| Formula | Symmetry | Case | Theory | Result | observed |
|---|---|---|---|---|---|
| B2O6Te | No. 14 | - | HSE06 | theoretical direct band gap 5.46 eV | - |
| BaAl4O7 | Pnma | - | HSE06 | theoretical direct band gap 6.13 eV; theoretical fundamental gap including spin–orbit effects 6.03 eV | - |
| AuMgNaO4Sn | No. 14 | - | HSE06 | theoretical direct band gap 1.66 eV | - |
| AgCd11Zn4Te15F | Cm | - | HSEsol | theoretical direct band gap 1.39 eV; mass per unit volume 5.70 g/cc; ΔE vs. competing phases 57 meV per atom | - |
| SeTe | No. 154 | - | HSE06+D3 | theoretical direct band gap 0.87 eV; theoretical fundamental gap including spin–orbit effects 0.66 eV; mass per unit volume 6.14 g/cc; ΔE vs. competing phases 1 meV per atom | Se0.5Te0.5 (alloy, P3121): optical gap = 0.75 eV (approximate, nominal composition, optical absorption) |
| InSe4TeTl | No. 82 | - | r²SCAN+rVV10 | theoretical direct band gap 1.27 eV | - |
| cadmium germanium nitride (CdGeN2) | No. 33 | - | r²SCANh | theoretical direct band gap 2.18 eV; theoretical fundamental gap including spin–orbit effects 2.18 eV; mass per unit volume 6.80 g/cc; ΔE vs. competing phases -3 meV per atom | - |
| BiLa3O3 | No. 58 | non-spin-polarized | r2SCAN | theoretical direct band gap 0.54 eV | - |
| chalcopyrite In0.5Al0.5As | No. 122 | - | HSE06 | theoretical direct band gap 1.57 eV; theoretical fundamental gap including spin–orbit effects 1.47 eV; mass per unit volume 4.76 g/cc; ΔE vs. competing phases 3 meV per atom | - |
| AlKN3Pa | No. 63 | - | HSE06 | theoretical direct band gap 3.68 eV | - |
| monoclinic indium monoselenide | - | - | r²SCAN+rVV10 | theoretical direct band gap 1.55 eV | InSe (rhombohedral, R3m): smallest direct gap = 1.35 eV |
| BaN2Zr | No. 129 | - | r²SCANh | theoretical direct band gap 2.10 eV; theoretical fundamental gap including spin–orbit effects 2.05 eV; mass per unit volume 5.86 g/cc; ΔE vs. competing phases -139 meV per atom | smallest direct gap = 1.99 eV (298 K, diffuse reflectance), band gap = 1.97 eV (polycrystal, optical absorption edge) |
| Ag3F6Tl | No. 14 | - | HSE06 | theoretical direct band gap 1.80 eV | - |
| Be2S3Zn | No. 36 | - | HSE06 | theoretical direct band gap 4.91 eV | - |
| copper(I) tetracyanoborate (CuBC4N4) | No. 215 | - | HSE06 | theoretical direct band gap 5.00 eV | - |
| gamma-Fe2SiO4 | Fd-3m | - | r²SCAN+U | theoretical direct band gap 2.70 eV | - |
| RbGa3 | I-4m2 | - | HSE06 | theoretical direct band gap 0.77 eV; theoretical fundamental gap including spin–orbit effects 0.55 eV | - |
| PtS | P42/m | - | HSE06 | theoretical direct band gap 1.36 eV | PtS (P42/mmc): optical gap = 1.4 eV (at an unstated temperature, by diffuse reflectance) |
| Rb3(SH)2(SeH) | P21/m | - | HSE06 | theoretical direct band gap 4.00 eV; theoretical fundamental gap including spin–orbit effects 3.94 eV | - |
| ordered BaGe2.5Si1.5O9 | No. 174 | - | HSE06 | theoretical direct band gap 5.48 eV; theoretical fundamental gap including spin–orbit effects 5.28 eV | - |
| WSiO5 | Pna21 | - | HSE06 | theoretical direct band gap 3.36 eV | - |
| CdZnTeSe | R3m | - | HSE06+D3 | theoretical direct band gap 1.72 eV; theoretical fundamental gap including spin–orbit effects 1.45 eV; mass per unit volume 5.78 g/cc; ΔE vs. competing phases 32 meV per atom | - |
| LiAsO3 | C2/c | - | HSEsol | theoretical direct band gap 5.61 eV; theoretical fundamental gap including spin–orbit effects 5.47 eV; mass per unit volume 3.77 g/cc; ΔE vs. competing phases 58 meV per atom | density = 3.66 g/cm³ (single crystal, pycnometry) |
| Al3Ga4Ge3N13Zn3 | No. 4 | - | HSE06 | theoretical direct band gap 3.60 eV; theoretical fundamental gap including spin–orbit effects 3.60 eV | - |
| Al2MgN4Si | No. 7 | - | HSE06 | theoretical direct band gap 5.50 eV | - |
| CaGeN2 | No. 122 | - | HSE06 | theoretical direct band gap 4.03 eV | - |
| Ac4O5Te | No. 164 | - | HSE06 | theoretical direct band gap 1.95 eV; theoretical fundamental gap including spin–orbit effects 1.64 eV | - |
| BrI4Pb2Rb | No. 14 | - | HSE06 | theoretical direct band gap 3.42 eV; theoretical fundamental gap including spin–orbit effects 2.53 eV | - |
| Cl7K3Mg2 | No. 139 | - | HSE06 | theoretical direct band gap 6.59 eV | - |
| CoMgS2 | No. 122 | - | HSE06 | theoretical direct band gap 3.63 eV | - |
| LiMgOF | P4/mmm | - | HSE06 | theoretical direct band gap 5.05 eV | - |
| Ba10LaMoSn4P12 | P1 | - | HSE06 | theoretical direct band gap 0.54 eV | - |